## orthorhombic Cu2SnTe3 (space group Imm2)
r2SCAN results
unit-cell parameter a: 4.362 Å
lattice constant b: 12.98 Å
c: 6.081 Å
crystal density: 6.061 g/cm3
mean nearest-neighbor separation: 2.610 Å
observed: a = 4.274, b = 12.833 Å (powder XRD, on the paper's own axes); Cu2SnTe3 (phase not stated): density 6.31 g/cm³ (X-ray)

## rhombohedral ordered CdSe0.5Te0.5 (space group R3m)
PET-MAD-S 1.6 (machine-learned potential) results
remark: without LO-TO splitting
maximum zone-center phonon frequency (no LO-TO splitting): 185 cm^-1

## Cu3Sn (space group P63/mmc), -2% biaxial strain in the (0001) plane
r2SCAN+SOC results
average volume per atom: 14 Å³/atom
observed: unstrained Cu3Sn (Cmcm): volume 14.28 Å³/atom (293 K, diffraction)

## tetragonal AuInPd2 (space group P4/mmm)
HSEsol results
calculated energy gap: 0.0 eV

## tetragonal Pb2ZnZr (space group P4/mmm), 1.5 GPa
PBEsol results
remark: doubtful
mean Fermi velocity ⟨vF⟩: 5.738 10⁵ m/s

## ScNaTe2 (space group P-421m), on the lattice of ScAgTe2
r2SCAN results
softest optical mode frequency at q = 0 (negative if unstable): -71.71 cm^-1

## La5TiIn2N2 (space group I4/mmm)
r2SCAN results
remark: without LO-TO splitting
maximum zone-center phonon frequency (no LO-TO splitting): 482 cm^-1

## monoclinic ordered Bi2S0.5Se0.5Te2 (space group Pm)
BEEF-vdW results
hole effective mass (harmonic mean over directions): 0.515 m0

## trigonal Pt2S3Se3Ti (space group P3m1)
HSE06+D3(BJ) results
ΔEf: -0.8 eV per atom

## rhombohedral AuCHf2 (space group R3m), constrained to the Nb2AuC lattice
r2SCAN results
phonon-limited basal-plane resistivity at room temperature: 40.79 μΩ-cm
phonon-limited resistivity along the c axis at room temperature: 130.9 μΩ-cm
electron-phonon coupling parameter: 1.036
electronic mean free path at room temperature: 1.964 nm

## orthorhombic Fr2SSe2 (space group Cmc21)
HSE06 results
calculated energy gap: 2.0 eV

## hexagonal Ag2Ti (space group P6/mmm)
EAM (force field) results
average volume per atom: 18 Å³/atom